Calculated properties

- Cu2 K1 Na1 Se2 (space group P-3m1, trigonal): hybrid DFT (HSE06) hole mass (harmonic mean over directions) 0.273 m_e
- At2 Mg1 (space group I-42d, tetragonal): DSH calculated band gap 4.57 eV
- Nb1 Se4 V1 (space group R3m, rhombohedral), superlattice period 1 + 1: PBEsol+DMFT calculated band gap 0.00 eV
- Cl5 K2 Ti1 (space group P4/mmm, tetragonal): PBEsol+DMFT largest lasting moment of a d shell in the paramagnet 0.983 μB, largest instantaneous moment of a d shell 1.404 μB
- RbO (space group Cmce): DFT (r2SCAN) volume 22.1 Å³/atom
- Ca4 Cd1 Sn2 (space group R-3m, rhombohedral): DFT-PBEsol volume 30.3 Å³/atom
- Ge1 Hf1 Se8 Si1 Zr1 (space group I-4, tetragonal), superlattice period 1 + 1: DFT-PBEsol formation energy -0.67 eV/atom
- HfBiTe, sheet, two layers, parallel, Te over Hf: N12-SX calculated band gap 0.00 eV
- Ge1 Ir2 Sn1 (space group P-6m2, hexagonal), superlattice period 1 + 1: PET-OMat-S (machine-learned potential) shear modulus (Hill average) 55.12 GPa, Young's modulus (Hill average) 148.6 GPa, highest zone-centre vibration of the computed cell 183.5 cm⁻¹, Poisson's ratio (Hill average) 0.348, longitudinal speed of sound in a polycrystal 4.257 km/s, transverse speed of sound in a polycrystal 2.056 km/s
- Cr1 Mo1 P2 (space group P-3m1, trigonal), superlattice period 3 + 3: r2SCAN+rVV10 (remark: doubtful: it includes the strain energy of another functional's geometry) formation energy -0.52 eV/atom
- In1 Ir5 (space group P-3m1, trigonal): MACE-MPA-0 (machine-learned potential) formation energy 0.16 eV/atom
- Al1 La1 Mg1 Y1 (space group P4mm, tetragonal): TASK calculated band gap 0.00 eV
- zinc-blende AlN: LAK volume 10.5 Å³/atom; vs measured: AlN (P63mc): volume 10.43 Å³/atom (diffraction)
- AlGaTe3 (space group Imm2), 1 + 1 superlattice: PET-OMat-S (machine-learned potential) formation energy -0.38 eV/atom
- AsPTe2S4 (space group P1), 1 + 1 superlattice: DFT-PBEsol density 3.617 g/cm³, mean distance to the nearest neighbour 2.242 Å, lattice constant a 4.762 Å, lattice constant b 5.891 Å, lattice constant c 8.527 Å, mean distance from As to its 3 nearest neighbours 2.295 Å
- Ge1 Se4 Sn1 (space group P2221, orthorhombic), superlattice period 4 + 4: DFT (r2SCAN) formation energy -0.35 eV/atom
- AlB2-type HfB2 (space group P6/mmm, hexagonal): hybrid DFT (HSE06) formation energy -1.09 eV/atom; vs measured: formation enthalpy -80 kcal/mol (298 K)
- Mo2RhCo (space group P4/mmm): r2SCAN+rVV10 volume 13.5 Å³/atom
- B1 C1 W1 (space group P2/c, monoclinic), superlattice period 2 + 2: hybrid DFT (HSE06) density of states within about 0.4 eV of the Fermi level 0.269 states/eV per atom
- Ir1 Rh1 Ti1 (space group P2/m, monoclinic), superlattice period 1 + 1: hybrid DFT (HSE06) density of states within about 0.4 eV of the Fermi level 0.441 states/eV per atom
- Br1 Cl2 Rb1 (space group R-3m, rhombohedral): MS2 (remark: doubtful: it includes the strain energy of another functional's geometry) formation energy -1.18 eV/atom; vs measured: Br1 Cl2 Rb1 (phase not stated): formation enthalpy -116.2 kcal/mol (298 K)
- Sc2AsSb (space group R-3m): r2SCAN+rVV10 (remark: doubtful: it includes the strain energy of another functional's geometry) formation energy -1.36 eV/atom
- Ge1 Pd2 Pt2 Si1 (space group P4/nmm, tetragonal), superlattice period 2 + 2: DFT (r2SCAN) density of states within about 0.4 eV of the Fermi level 0.203 states/eV per atom
- SrZnIn2Sn (space group I4mm): GAM density of states within about 0.4 eV of the Fermi level 0.373 states/eV per atom